First-principles data

Mn2VNb (No. 225)
functional: r²SCAN
polycrystalline Poisson's ratio ν (Hill average): 0.297
polycrystalline longitudinal elastic wave velocity v_l: 6.954 km/s
v_t (polycrystal): 3.738 km/s
θ_D from elastic constants: 529.2 K

ZnInScMg (No. 47)
functional: PBEsol
polycrystalline Poisson's ratio ν (Hill average): 0.286
polycrystalline longitudinal elastic wave velocity v_l: 4.575 km/s
v_t (polycrystal): 2.506 km/s
θ_D from elastic constants: 309.0 K

TaHfBa2O6 (No. 225)
functional: PBEsol
polycrystalline Poisson's ratio ν (Hill average): 0.278
polycrystalline longitudinal elastic wave velocity v_l: 5.991 km/s
v_t (polycrystal): 3.324 km/s
θ_D from elastic constants: 458.8 K

Hf3ZrCN3 (Pm-3m)
functional: PBEsol
polycrystalline Poisson's ratio ν (Hill average): 0.230
polycrystalline longitudinal elastic wave velocity v_l: 6.520 km/s
v_t (polycrystal): 3.859 km/s
θ_D from elastic constants: 560.5 K

ordered Y3Sn0.5Si0.5C (No. 225)
functional: HSE06
polycrystalline Poisson's ratio ν (Hill average): 0.186
polycrystalline longitudinal elastic wave velocity v_l: 5.955 km/s
v_t (polycrystal): 3.700 km/s
θ_D from elastic constants: 429.5 K

Sr2HfAlO6 (Fm-3m)
functional: PBEsol
polycrystalline Poisson's ratio ν (Hill average): 0.267
polycrystalline longitudinal elastic wave velocity v_l: 6.646 km/s
v_t (polycrystal): 3.744 km/s
θ_D from elastic constants: 537.9 K

HfNbCr4 (F-43m)
functional: HSE06
polycrystalline Poisson's ratio ν (Hill average): 0.364
polycrystalline longitudinal elastic wave velocity v_l: 5.910 km/s
v_t (polycrystal): 2.729 km/s
θ_D from elastic constants: 380.1 K

IrNaRb2O6 (No. 225)
functional: PBEsol
polycrystalline Poisson's ratio ν (Hill average): 0.257
polycrystalline longitudinal elastic wave velocity v_l: 3.884 km/s
v_t (polycrystal): 2.221 km/s
θ_D from elastic constants: 298.2 K

RuWTa2 (No. 225)
functional: PBEsol
polycrystalline Poisson's ratio ν (Hill average): 0.297
polycrystalline longitudinal elastic wave velocity v_l: 5.145 km/s
v_t (polycrystal): 2.764 km/s
θ_D from elastic constants: 364.8 K

CuPtMg2 (No. 225)
functional: PBEsol
polycrystalline Poisson's ratio ν (Hill average): 0.355

RuMn4Ta (No. 216)
functional: HSE06
polycrystalline Poisson's ratio ν (Hill average): 0.310
polycrystalline longitudinal elastic wave velocity v_l: 6.259 km/s
v_t (polycrystal): 3.287 km/s
θ_D from elastic constants: 477.5 K

SnSrBa (No. 216)
functional: PBEsol
polycrystalline Poisson's ratio ν (Hill average): 0.288
polycrystalline longitudinal elastic wave velocity v_l: 3.063 km/s
v_t (polycrystal): 1.671 km/s
θ_D from elastic constants: 156.4 K

Ta3Pd (Pm-3n)
functional: HSE06
polycrystalline Poisson's ratio ν (Hill average): 0.304
polycrystalline longitudinal elastic wave velocity v_l: 4.766 km/s
v_t (polycrystal): 2.529 km/s
θ_D from elastic constants: 325.9 K

Pd6VTiSc4 (No. 12)
functional: PBEsol
polycrystalline Poisson's ratio ν (Hill average): 0.398
polycrystalline longitudinal elastic wave velocity v_l: 4.701 km/s
v_t (polycrystal): 1.933 km/s
θ_D from elastic constants: 255.3 K

vacancy-ordered double perovskite cesium zirconium bromide (No. 225)
functional: PBEsol
polycrystalline Poisson's ratio ν (Hill average): 0.269
polycrystalline longitudinal elastic wave velocity v_l: 2.091 km/s
v_t (polycrystal): 1.176 km/s
θ_D from elastic constants: 119.2 K

A15 tantalum
functional: r²SCAN
polycrystalline Poisson's ratio ν (Hill average): 0.349
polycrystalline longitudinal elastic wave velocity v_l: 4.292 km/s
v_t (polycrystal): 2.067 km/s
θ_D from elastic constants: 261.4 K
lab value: Ta (Im-3m): Poisson's ratio 0.35 (annealed), longitudinal speed of sound 4.1 km/s (polycrystal, 293 K), transverse speed of sound 2 km/s (293 K), Debye temperature 246 K (compiled low-temperature limit)